First-principles data

With r²SCAN, we obtain for CaTi2O4-type magnesium chromite an E_f of -2.54 eV atom⁻¹. When MgCr2O4 (Fd-3m) is measured, the formation enthalpy is -1778 kJ/mol, or -2.632 eV/atom (298 K, Kubaschewski's thermochemical tables).